{"formula": "zinc-blende CdTe", "sg": "F-43m", "xc": "GGA-PBEsol", "atomic volume [Å³/atom]": 34.2, "measured": "volume 34.01 Å³/atom (diffraction)"}
{"formula": "SrCaH4", "sg": "Pmn21", "xc": "PET-OMat-S+D3(BJ) (machine-learned potential)", "atomic volume [Å³/atom]": 12.8}